compound & symmetry & functional & remark & result & measured \\
\hline
Ba5Bi2O2 & C2/m & hybrid DFT (HSE06) & - & calculated Eg (direct) 1.51 eV; calculated band gap in the presence of spin-orbit coupling 1.11 eV & - \\
Cs2ZnTe2 & Ibam & hybrid DFT (HSE06) & - & calculated Eg (direct) 3.10 eV; calculated band gap in the presence of spin-orbit coupling 2.83 eV & - \\
tolovkite (IrSbS) & - & hybrid DFT (HSE06) & - & calculated Eg (direct) 2.33 eV; mass density 10.45 g/cm3; signed distance to the hull of all other phases (positive above) -120 meV per atom & density = 10.5 g/cm³ (tolovkite, calculated from X-ray cell) \\
MgP2 & Pna21 & HSEsol & - & calculated Eg (direct) 2.23 eV; mass density 2.10 g/cm3; signed distance to the hull of all other phases (positive above) 73 meV per atom & - \\
FeSi-type RuGe & - & hybrid DFT (HSE06) & - & calculated Eg (direct) 0.70 eV; calculated band gap in the presence of spin-orbit coupling 0.51 eV; mass density 10.26 g/cm3; signed distance to the hull of all other phases (positive above) -46 meV per atom & band gap = 0.15 eV (B20 cubic, ceramic, electrical resistivity) \\
Sm3WO7 & C2221 & hybrid DFT (HSE06) & 4f levels left out & calculated Eg (direct) 1.61 eV & - \\
Ba3Bi2TeO9 & P-3c1 & hybrid DFT (HSE06) & - & calculated Eg (direct) 3.28 eV; calculated band gap in the presence of spin-orbit coupling 2.23 eV & - \\
zinc-blende BSb & - & hybrid DFT (HSE06) & - & calculated Eg (direct) 3.46 eV & - \\
Y2CSe & P63/mmc & hybrid DFT (HSE06) & - & calculated Eg (direct) 0.99 eV; calculated band gap in the presence of spin-orbit coupling 0.40 eV & - \\
Ba3PdAs2 & Pnma & r2SCAN+rVV10 & - & calculated Eg (direct) 0.50 eV & - \\
NaBa3TaO6 & R-3c & hybrid DFT (HSE06) & - & calculated Eg (direct) 4.96 eV; calculated band gap in the presence of spin-orbit coupling 4.95 eV; mass density 6.49 g/cm3; signed distance to the hull of all other phases (positive above) -64 meV per atom & - \\
Bi2SnSe4 & R-3m & hybrid DFT (HSE06) & - & calculated Eg (direct) 0.94 eV; calculated band gap in the presence of spin-orbit coupling 0.34 eV & - \\